First-principles data

Q: What does DFT-PBEsol give for ZrTaNb2N4 [No. 99]?
A: The K0 is 319 GPa.

Q: What does OFR2 give for MgTiCuZn [No. 216]?
A: The density of states within about 0.2 eV of the Fermi energy is 0.521 states/eV per atom and the mean carrier speed at the Fermi energy is 4.203 10⁵ m/s.

Task: estimate the r2SCAN+D3(BJ)-ATM result for Fr3HBr2 [No. 164].
Answer: mean electronic dielectric constant ε∞ 2.685, mean long-wavelength refractive index 1.639 and optical birefringence (extraordinary minus ordinary) 0.008

Task: estimate the DFT-PBEsol result for Sn3Si7 [I-4m2] (at 1 GPa).
Answer: atomic volume 23 A^3/atom

Q: What does PET-OMat-S (machine-learned potential) give for Pb3HgS2Te2 [P3m1] (on the lattice of Cd3HgS2Te2) (remark: without LO-TO splitting)?
A: The highest optical phonon frequency at Γ is 241 cm⁻¹.

Q: What does PET-OMAD-S (machine-learned potential) give for delafossite silver gallium oxide [No. 166] (+1% uniaxial deformation along [11-20])?
A: The energy relative to the unstrained structure is 0.685 meV atom⁻¹ and the uniaxial normal stress (compression negative) is 1.845 GPa.

Task: estimate the DFT (r2SCAN) result for Cd2HfSnO6 [No. 146] (under biaxial strain of -3% in the (0001) plane).
Answer: lowest optical phonon frequency at Γ (imaginary shown as negative) 92.27 cm⁻¹, mean electronic dielectric constant ε∞ 4.365, mean long-wavelength refractive index 2.089 and optical birefringence (extraordinary minus ordinary) -0.009

Q: What does DFT (r2SCAN) give for BaGa2S2Te2 [Cccm]?
A: The heat of formation is -1.1 eV per atom.

Task: estimate the DFT (r2SCAN) result for hcp gold [No. 194].
Answer: atomic volume 18 A^3/atom
In experiments on it, the volume is 17.77 Å³/atom (diffraction).

Task: estimate the DFT (r2SCAN) result for CaAu2In [No. 139].
Answer: unit-cell parameter a 4.940 Å, c lattice constant 6.975 Å, crystal density 10.71 g/cm³, average nearest-neighbor distance 3.024 Å and avg. distance from Au to its 8 NNs 3.024 Å

Task: estimate the r2SCAN+rVV10 result for TiCrC2 [No. 160].
Answer: heat of formation -0.4 eV per atom

Q: What does DFT-PBEsol give for strontium orthovanadate [No. 166]?
A: The atomic volume is 14 A^3/atom.
Measurements on Sr3V2O8 (R-3m) find a volume of 14.10 Å³/atom (diffraction).

Task: estimate the hybrid DFT (HSE06) result for ordered Hg0.25Zn0.75Te [No. 160].
Answer: lowest optical phonon frequency at Γ (imaginary shown as negative) 25.22 cm⁻¹

Task: estimate the DFT (r2SCAN) result for CdSiN2 [No. 122].
Answer: computed band gap 2.2 eV

Q: What does r2SCAN+rVV10 give for RuNi2Ge4 [R-3m]?
A: The heat of formation is -0.1 eV per atom.

Task: estimate the DFT-PBEsol result for W2RuPt [No. 65].
Answer: K0 331 GPa